{"formula": "Na3AuIn2", "sg": "Fd-3m", "case": "neutral V_{Au}, 24-atom cell, μi = μi(pure element)", "xc": "mBEEF", "remark": "doubtful: it includes the strain energy of another functional's geometry", "formation energy [eV]": 1.76}
{"formula": "In4N3As (11-20)", "sg": "P3m1", "case": "9.2 Å thick layer", "xc": "r²SCAN+D3(BJ)-ATM", "remark": "doubtful: it includes the strain energy of another functional's geometry", "surface energy [J/m2]": 0.83}
{"formula": "ordered Ba0.75Sr0.25Mg2", "sg": "P3m1", "xc": "PBEsol", "density of states within about 0.4 eV of the Fermi level [states/eV per atom]": 0.821}
{"formula": "Bi3AsS3", "sg": "P21/m", "case": "neutral V_{As}, 28-atom cell, μi = μi(pure element)", "xc": "r2SCAN", "formation energy [eV]": 1.55}
{"formula": "ZnAg", "sg": "Fd-3m", "experiment": "ZnAg (Pm-3m): volume = 15.72 Å³/atom (diffraction)", "xc": "PBEsol", "volume [Å³/atom]": 15.4}
{"formula": "CaMgPt2Al2", "sg": "P-3m1", "xc": "PBEsol", "remark": "doubtful", "density of states within about 0.4 eV of the Fermi level [states/eV per atom]": 0.371}
{"formula": "Y3InO6", "sg": "R-3", "case": "La_{Y}, 1-in-12 replacement", "experiment": "Y1.5In0.5O3 (alloy, Ia-3): band gap = 4.7 eV (film, UV-vis transmission)", "xc": "HISS", "remark": "doubtful: the cell isn't fully relaxed", "theoretical widest gap near the Fermi level [eV]": 6.070, "theoretical gap between filled and empty levels [eV]": 6.070}
{"formula": "LaGaSe2 (0 0 1)", "sg": "Cmcm", "case": "8.4 Å thick layer", "xc": "PBEsol", "work function [eV]": 3.60}